DFT results

compound & symmetry & system & functional & remark & result & expt. \\
\hline
Ca₂Rh₂Sb & C2/c & - & MACE-MPA-0 (machine-learned potential) & - & formation enthalpy -0.70 eV per atom & - \\
AuSnAs & C2 & - & HISS & - & calculated direct band gap 1.068 eV; mh* (harmonic average over directions) 0.204 m_e & - \\
Ti3WRu2 & - & (110) film, about 9 Å thick & HSEsol & - & calculated electronic band gap 0.00 eV & - \\
chalcopyrite AgGaSe2 & I-42d & Cu substituting for Ag, 1 in 10 & PET-MAD-S 1.6+D3(BJ) (machine-learned potential) & - & energy of substitution -0.02 eV & - \\
(100) gallium(III) oxide surface & Pbcn & slab thickness = 14.7 Å & PBEsol & doubtful: the cell isn't fully relaxed & ionization potential 6.66 eV & - \\
Hg₆ZnSe₃Te₄ & Cm & neutral Se on the Hg site (site 5 of 6), 42-atom supercell, referenced to the pure elements & PBEsol & - & formation energy E_f 1.42 eV & - \\
orthorhombic perovskite lanthanum yttrium oxide & - & Ba substitutional on Y, 25% Ba substitution & HSE06 & - & calculated largest eigenvalue gap in the neighborhood of the Fermi level 3.211 eV; calculated highest occupied to lowest unoccupied eigenvalue gap 2.294 eV; cell spin magnetic moment 1 Bohr magnetons; largest single-site spin moment (m_max) 0.549 Bohr magnetons & - \\
CaZnIn4 & - & (110) film, about 13 Å thick (on the ordered crystal's own axes), with Sr for the outermost Ca & r²SCAN & doubtful & electronic DOS in a window of about ±0.2 eV centered on the Fermi energy 0.370 states/eV per atom & - \\
La₃PdGe₃ & Imm2 & neutral Pd vacancy, 35 atoms per supercell & HSE06 & - & electronic DOS in a window of about ±0.4 eV centered on the Fermi energy 0.574 states/eV per atom & - \\
Ca2In & Pnma & - & PBEsol & - & cell parameter a 7.097 angstrom; b-axis length 5.301 angstrom; unit-cell edge length c 9.838 angstrom; ρ_calc 3.499 g/cm³; mean nearest-neighbour distance 3.239 angstrom; shortest interatomic distance 3.189 angstrom & a = 7.275, b = 5.371, c = 9.99 Å (diffraction, on the paper's own axes) \\
Ti₂TaZn₆ & P6/mmm & - & r²SCAN & - & cell parameter a 7.299 angstrom; unit-cell edge length c 2.912 angstrom & - \\
ScIrAl2 & Cmcm & - & LDA & doubtful: it includes the strain energy of another functional's geometry & formation enthalpy -0.84 eV per atom & - \\
Ti6WIr5 & Cmmm & (010) surface, 12.9 Å film & r²SCAN+D3(BJ)-ATM+SOC & - & vacuum work function 4.54 eV & - \\
TaW₄Si₁₀ & I4/mmm & - & HSE06 & - & electronic DOS in a window of about ±0.4 eV centered on the Fermi energy 0.131 states/eV per atom & - \\
SrCaSeS₃ & Aem2 & - & PBEsol & - & formation enthalpy -1.41 eV per atom & - \\
LiZnBO₃ & P-1 & Si substitutional on B (site 2 of 2), 1 of 8 replaced & PBEsol & - & energy of substitution 1.33 eV & - \\
NbMoN & P3m1 & (11-20) surface, 7.7 Å film & HSE06 & doubtful: it includes the strain energy of another functional's geometry & surface energy γ 2.34 J/m^2 & - \\
KAg2VO4 & I-42m & (100) surface, 8.7 Å film & HISS & - & calculated electronic band gap 3.33 eV & - \\
(110) Mg₄GaSn₅ surface & P4/mmm & slab thickness = 9.4 Å & HSE06 & - & vacuum work function 3.97 eV & - \\
Sc₃Zr & P-6m2 & Hf substitutional on Zr, 1 of 9 replaced & LDA & doubtful: it includes the strain energy of another functional's geometry & energy of substitution 0.04 eV & - \\
Ca3Pd4Sn2 & C2/m & - & HSE06 & doubtful & electronic DOS in a window of about ±0.2 eV centered on the Fermi energy 0.344 states/eV per atom & - \\
Hf₄GaSnN₂ & P-6m2 & Zr substitutional on Hf (site 2 of 2), 1 of 16 replaced & HSE06 & - & energy of substitution -0.20 eV & - \\
CdGa₂HfO₆ & P-3m1 & - & HSE06 & - & calculated electronic band gap 2.76 eV & - \\
(001) MgIn₂ surface & C2/c & slab thickness = 6.9 Å & vdW-DF3-opt2 & doubtful & electronic DOS in a window of about ±0.2 eV centered on the Fermi energy 0.614 states/eV per atom & - \\